Q: What does DFT-r2SCAN give for GaNi2Ge in #4?
A: The density is 8.71 g/cm3, the formation energy with respect to competing phases is 61 meV per atom, the energy of cohesion is 4.28 eV atom⁻¹ and the electronic DOS g(EF) is 0.42 per eV per atom.

Q: What does DFT-PBE give for Pb2Ir in #139?
A: The density is 13.42 g/cm3, the energy of cohesion is 4.17 eV atom⁻¹ and the electronic DOS g(EF) is 0.75 per eV per atom.

Q: What does DFT-PBE give for Fe2P-type palladium silicide?
A: The shear modulus is 48.8 GPa and the Young's modulus E is 134 GPa.

Task: estimate the DFT-PBE result for PdSc2Te in #225.
Answer: max. atomic moment 0.44 μ_B, magnetic polarization J 0.21 T, abs(P(EF)) 29 % and energy of the lowest non-ferromagnetic order relative to the ferromagnetic state 28 meV per magnetic atom

Task: estimate the DFT-r2SCAN result for WPb3O5I2 in #63.
Answer: net magnetization 0.00 Bohr magnetons per atom

Task: estimate the PBE against the same mixture result for BeB2C2 in #59 (compare: mixture).
Answer: PBE energy relative to the mixture of competing phases 23 meV per atom

Task: estimate the DFT-r2SCAN result for MnFePd2Pt in I41/amd.
Answer: density 11.94 g/cm3, energy of cohesion 4.71 eV atom⁻¹ and electronic DOS g(EF) 0.571 per eV per atom

Q: What does DFT-r2SCAN give for RbLi5Sb2 in R-3m?
A: The density is 3.26 g/cm3, the formation energy with respect to competing phases is 26 meV per atom and the energy of cohesion is 2.39 eV atom⁻¹.

Task: estimate the DFT-PBE result for nickel disulfide in #14.
Answer: heat of formation -0.27 eV atom⁻¹
As measured, NiS2 (Pa-3) has a formation enthalpy of -131.4 kJ/mol (298 K).

Task: estimate the DFT-PBE result for In4NiLa in #63.
Answer: theoretical bandgap energy 0.00 eV

Q: What does r²SCAN+U give for MnRbFr2O4 in #11?
A: The heat of formation is -1.75 eV atom⁻¹.

Task: estimate the r²SCAN+rVV10 result for TlLaOSe in R-3m.
Answer: heat of formation -2.29 eV atom⁻¹

Q: What does DFT-r2SCAN give for Ca3Ag2Al7 in R-3m?
A: The volume per atom is 20.2 Å^3/atom.
In the lab, it shows a volume of 20.31 Å³/atom (diffraction).

Task: estimate the DFT-r2SCAN result for Sn2NiSrSb in #107.
Answer: heat of formation -0.47 eV atom⁻¹

Task: estimate the DFT-HSE06 result for Hg2GeO4 in Fddd.
Answer: theoretical bandgap energy 2.29 eV

Q: What does r²SCAN+rVV10 give for bismuth(III) sulfide in #62?
A: The volume per atom is 23.9 Å^3/atom.
In the lab, it shows a volume of 25.36 Å³/atom (diffraction).

Q: What does DFT (LDA) give for AlZn4P in #216?
A: The volume per atom is 51.5 Å^3/atom.

Task: estimate the DFT-r2SCAN result for BeLi2P4O12 in #114.
Answer: density 2.58 g/cm3, formation energy with respect to competing phases 40 meV per atom and energy of cohesion 5.31 eV atom⁻¹

Task: estimate the DFT-r2SCAN result for Pb3Sc7 in #139.
Answer: max. atomic moment 0.43 μ_B, magnetic polarization J 0.00 T, abs(P(EF)) 0.0 % and energy of the lowest non-ferromagnetic order relative to the ferromagnetic state -14.7 meV per magnetic atom

Q: What does DFT-PBE give for Sr2GaTaO6 in Fm-3m?
A: The heat of formation is -2.74 eV atom⁻¹.

Task: estimate the r²SCAN+U fit to orders, Monte Carlo result for Mn2Rb3Cl7 in #139.
Answer: Néel point from a spin-model fit to magnetic orders 58 K
As measured, Mn2Rb3Cl7 (I4/mmm) has a Néel temperature of 64.5 K (Sr3Ti2O7 type, three-dimensional ordering, approximate).

Task: estimate the r²SCAN+rVV10 result for Sn2Cs2Se2S3 in #15.
Answer: net magnetization 0.00 Bohr magnetons per atom

Task: estimate the r²SCAN+rVV10 with independent particles and HSE06's gap result for TiHfN2Cl2 in #11 (gap: HSE06, wavelength: 450, thickness: 500).
Answer: difference in optical absorption threshold between polarizations 1.72 eV, absorption coefficient at 450 nm 2.63 per μm, photovoltaic efficiency limit for an absorber thickness of 500 nm 20.7 % and electronic contribution to the relative permittivity at the independent-particle level 5.65

Q: What does DFT-r2SCAN give for HfFeIr2 in Fm-3m?
A: The heat of formation is -0.53 eV atom⁻¹.